DFT results

BiSr4SbO [Cmcm, orthorhombic]
functional: r2SCAN+rVV10
remark: without LO-TO splitting
highest optical phonon frequency at Γ: 384 cm-1

Pt2TlS3 [P-3m1, trigonal]
functional: r²SCAN
remark: without LO-TO splitting
highest optical phonon frequency at Γ: 352 cm-1

MnIn2O4 [Fd-3m]
functional: r2SCAN+U
remark: without LO-TO splitting
highest optical phonon frequency at Γ: 589 cm-1

Y5LaN6 [C2/m, monoclinic]
functional: r²SCAN
remark: without LO-TO splitting
highest optical phonon frequency at Γ: 559 cm-1

Ti2Rh [I4/mmm]
functional: r²SCAN
remark: without LO-TO splitting
highest optical phonon frequency at Γ: 349 cm-1

diopside (MgCaSi2O6) [C2/c, monoclinic]
functional: r²SCAN
remark: without LO-TO splitting
highest optical phonon frequency at Γ: 1069 cm-1
observed: highest zone-centre phonon = 1074 cm⁻¹ (powder, FTIR absorption peak)

VAlO3 [P-1, triclinic]
functional: r2SCAN+U
remark: without LO-TO splitting
highest optical phonon frequency at Γ: 739 cm-1

scheelite-type BaMoO4 [I41/a]
functional: r²SCAN
remark: without LO-TO splitting
highest optical phonon frequency at Γ: 907 cm-1
observed: highest zone-centre phonon = 892 cm⁻¹ (spontaneous Raman)

TiAg2F6 [P4_2/mnm, tetragonal]
functional: r²SCAN
remark: has imaginary modes; without LO-TO splitting
highest optical phonon frequency at Γ: 626 cm-1

Ru2CaO6 [Pnma, orthorhombic]
functional: r²SCAN
remark: without LO-TO splitting
highest optical phonon frequency at Γ: 759 cm-1

Ti2La2O5Se2 [C2/m, monoclinic]
functional: r²SCAN
remark: without LO-TO splitting
highest optical phonon frequency at Γ: 867 cm-1

PtGeSeS2 [C2/m, monoclinic]
functional: r2SCAN+rVV10
remark: without LO-TO splitting
highest optical phonon frequency at Γ: 412 cm-1

K3ZnNO3Cl4 [Pnma, orthorhombic]
functional: r²SCAN
remark: without LO-TO splitting
highest optical phonon frequency at Γ: 1425 cm-1

Sr7CaPd2O12 [R32]
functional: r²SCAN
remark: without LO-TO splitting
highest optical phonon frequency at Γ: 551 cm-1

Zr2MgN [R-3m, rhombohedral]
functional: r²SCAN
remark: without LO-TO splitting
highest optical phonon frequency at Γ: 508 cm-1

Mn2Os(CN)6 [P-31m]
functional: r²SCAN
remark: without LO-TO splitting
highest optical phonon frequency at Γ: 2150 cm-1